L12 MnPt₃ / BLYP / compression modulus 168 GPa
La₂NiAlO₆ [R3̄] / MACE-MPA-0 (machine-learned potential) / second-order elastic constant C44 29.37 GPa / Poisson's ratio (Voigt–Reuss–Hill average) 0.381 / longitudinal acoustic velocity (polycrystalline average) 5.453 km s⁻¹ / v_t (polycrystal) 2.388 km s⁻¹ / Debye temperature from elastic constants 354.9 K
C₁₃H₁₆Ru [P1̄], under 6 GPa pressure / vdW-DF3-opt2 / volume 6.7 A^3/atom [measured: C13H16Ru (P-1) at ambient pressure: volume = 8.54 Å³/atom (100 K, diffraction)]
SrPtTeO6 [P312] / r²SCAN / cell length a 5.237 Å / unit-cell edge length c 5.406 Å / crystal density 6.548 g/cm³ / average distance from each atom to its closest neighbor 2.016 Å
PbMgSn₂Te₄ [Cmmm] / TM / volume 30.3 A^3/atom
Zr₃O [P6₃22], under 20 GPa pressure / TM / DOS within ~0.2 eV of E_F 0.578 states/eV per atom
Co₃Al₃Si [R3̄m] / HISS / second-order elastic constant C13 93.22 GPa / second-order elastic constant C33 325.6 GPa / second-order elastic constant C44 94.20 GPa / maximum local spin moment 0.670 μB / Poisson's ratio (Voigt–Reuss–Hill average) 0.259 / longitudinal acoustic velocity (polycrystalline average) 7.540 km s⁻¹
TiAuTl₂ [P4/mmm] / PBEsol / calculated E_g 0.00 eV
Ba₃Sb₂P [P6̄2m] / r²SCAN / cell length a 9.034 Å / unit-cell edge length c 6.776 Å / crystal density 4.760 g/cm³ / average distance from each atom to its closest neighbor 3.025 Å
L12 Pt₃In [Pm3̄m] / HSE06 / DOS within ~0.2 eV of E_F 0.525 states/eV per atom / mean Fermi velocity ⟨v_F⟩ 5.667 10⁵ m/s
Ni3HgAl2 [P4/mmm] / LDA / DOS within ~0.2 eV of E_F 0.458 states/eV per atom
Ti5Al3 [Cmmm] / PBEsol / volume 16.0 A^3/atom